Task: estimate the r2SCAN+D4 result for cadmium dihydroxide (Cd(OH)₂) in #43.
Answer: volume per atom 9.2 Å³/atom
Measurements on Cd(OH)2 (Cm) find a volume of 9.85 Å³/atom (diffraction).

Q: What does r2SCAN+rVV10 give for TiIn₂Br₆ in #225?
A: The volume per atom is 29.5 Å³/atom.

Task: estimate the PBE result for Rh₂LiSi₂ in #139.
Answer: volume per atom 15.7 Å³/atom

Q: What does r2SCAN give for KTa(BO3)2 in R-3?
A: The volume per atom is 12.5 Å³/atom.

Q: What does PBE give for Mg₂Gd₂Sr in #139?
A: The volume per atom is 32.3 Å³/atom.

Q: What does r2SCAN+rVV10 give for Cs₂HgFeC₆N₆ in #225 (NSP calculation)?
A: The volume per atom is 19.5 Å³/atom.

Task: estimate the r2SCAN+rVV10 result for ThK₂Cl₆ in #147.
Answer: volume per atom 29.1 Å³/atom

Q: What does r2SCAN give for trizinc dinitride (Zn₃N₂) in #191?
A: The volume per atom is 27.2 Å³/atom.

Q: What does HSE06 give for MgIn2S4 in R-3m?
A: The volume per atom is 25.1 Å³/atom.
As measured, MgIn2S4 (Fd-3m) has a volume of 21.80 Å³/atom (diffraction).

Task: estimate the r2SCAN result for Al₈Fe₄Li in #139.
Answer: volume per atom 14.3 Å³/atom

Q: What does r2SCAN give for SrIr2As2 in I4/mmm (no spin)?
A: The volume per atom is 20.2 Å³/atom.

Task: estimate the r2SCAN+U result for Ac2NiVO6 in C2/m.
Answer: volume per atom 12.4 Å³/atom